{"formula": "AlCu", "sg": "C2/m", "case": "(100) slab, d_slab = 17.3 Å", "xc": "PBEsol", "remark": "doubtful: it includes the strain energy of another functional's geometry", "E_surf [J/m2]": 1.1}
{"formula": "MoSn2", "sg": "P6222", "xc": "HSE06", "remark": "doubtful: the step to a band edge, which was taken from another method's bands, may not hold here", "calculated bandgap [eV]": 0.8}
{"formula": "ZnSe", "sg": "P4/nmm", "xc": "PBE+D3(BJ)", "Voigt–Reuss–Hill shear modulus [GPa]": 20.04, "E_Hill [GPa]": 48.79, "C11 [GPa]": 87.64, "C12 [GPa]": 16.66, "C13 [GPa]": 19.47, "C33 [GPa]": 23.57, "observed": "ZnSe (F-43m): shear modulus 28.9 GPa (polycrystal, ultrasonic pulse-echo overlap), Young's modulus 70.3 GPa (polycrystal, CVD)"}
{"formula": "EuGe2-type CaSi2", "xc": "PBE", "enthalpy of formation [eV/atom]": -0.4, "observed": "CaSi2 (R-3m): formation enthalpy -151.04 kJ/mol"}
{"formula": "CrB", "case": "(001) slab, ~9 Å thick", "xc": "optB86b-vdW", "electronic DOS in a window of about ±0.2 eV centered on the Fermi energy [states/eV per atom]": 0.773, "spin polarization ratio near the Fermi energy [%]": 11.73, "highest spin magnetic moment among all atomic sites [μB]": 1.286}
{"formula": "HfZrCu2Si4", "sg": "P4mm", "xc": "PBE", "lattice parameter a [Å]": 3.700, "unit cell dimension c [Å]": 9.036}
{"formula": "InTe", "sg": "P6_3/mmc", "case": "(10-10) slab, d_slab = 11.2 Å", "xc": "PBE", "E_surf [J/m2]": 0.2}
{"formula": "Pt2S3Te", "sg": "P3m1", "case": "neutral Pt monovacancy (V_Pt) (next to 3 S and 3 Te), 24-atom supercell, referenced to the pure elements", "xc": "vdW-DF-C09", "remark": "doubtful: it includes the strain energy of another functional's geometry", "energy of formation [eV]": 2.0}
{"formula": "TaMoSe4", "sg": "Cm", "case": "2D sheet, 2-layer stack", "xc": "PBE", "electronic DOS in a window of about ±0.2 eV centered on the Fermi energy [states/eV per atom]": 0.581}
{"formula": "CdZn2SeTe2", "sg": "P3m1", "case": "(11-20) surface, 8.5 Å film", "xc": "PBE+D3", "CBM depth below vacuum [eV]": 3.7}
{"formula": "WIrO4", "sg": "Cmmm", "case": "(010) surface, 13.5 Å film", "xc": "WC", "electron work function [eV]": 5.1}
{"formula": "ZnGa2S4", "sg": "I-42m", "case": "(101) slab, d_slab = 14.0 Å", "xc": "PBEsol", "calculated Eg^dir [eV]": 1.850}
{"formula": "CoNiCu", "sg": "P3m1", "case": "(11-20) slab, d_slab = 4.9 Å", "xc": "PBEsol", "calculated bandgap [eV]": 0.0}
{"formula": "Ga2TeSe", "case": "sheet", "xc": "LDA", "remark": "doubtful", "CBM depth below vacuum [eV]": 3.8}
{"formula": "MgZn5O6", "sg": "P31m", "case": "Al substituting for Zn (site 2 of 2), 1 in 15", "xc": "PBE", "lattice parameter a [Å]": 5.686, "unit cell dimension c [Å]": 5.291, "average distance from the dopant site to its 4 nearest neighbors [Å]": 1.815, "ΔV_atom/V_atom [%]": -0.138}
{"formula": "WC-type TaN", "case": "(11-20) slab, d_slab = 5.9 Å", "xc": "optB86b-vdW", "electron work function [eV]": 4.6, "observed": "TaN (phase not stated): work function 4.3 eV (film, approximate, gate metal)"}
{"formula": "CaBiS2F", "case": "2D sheet", "xc": "PBE", "CBM depth below vacuum [eV]": 4.2}
{"formula": "InGaO3", "sg": "R-3", "case": "(0001) slab, d_slab = 19.1 Å", "xc": "SevenNet-l3i5 (machine-learned potential)", "E_surf [J/m2]": 1.0}
{"formula": "Ta2NbC3", "sg": "P-3m1", "xc": "PET-MAD-S 1.6 (machine-learned potential)", "remark": "without LO-TO splitting", "highest phonon wavenumber at q = 0 (without LO–TO splitting) [cm^-1]": 585}
{"formula": "Th2Ga", "sg": "I4/mcm", "case": "neutral Ga monovacancy (V_Ga), 24-atom supercell", "xc": "r²SCAN", "mean outward relaxation of the nearest neighbours around the defect [Å]": 0.024, "displacement d_max of the most displaced host atom [Å]": 0.096}
{"formula": "half-Heusler TiCoSb", "sg": "F-43m", "case": "neutral interstitial F atom (F_i), 24-atom supercell", "xc": "r²SCAN", "total spin moment ms of the cell [μB]": 1, "highest spin magnetic moment among all atomic sites [μB]": 0.861}
{"formula": "MnTe", "sg": "Cmcm", "case": "I replacing Te (I_Te), sublattice concentration 1/16", "xc": "PET-OMat-S (machine-learned potential)", "remark": "doubtful", "substitution energy [eV]": 0.5}
{"formula": "anti-ThCr2Si2-type La2BiO2", "case": "(100) slab, d_slab = 4.1 Å", "xc": "r²SCAN", "remark": "doubtful: it includes the strain energy of another functional's geometry", "E_surf [J/m2]": 0.8}
{"formula": "BN", "case": "S replacing N (S_N) in a sheet, sublattice concentration 1/16", "xc": "MACE-MPA-0 (machine-learned potential)", "substitution energy [eV]": 3.3}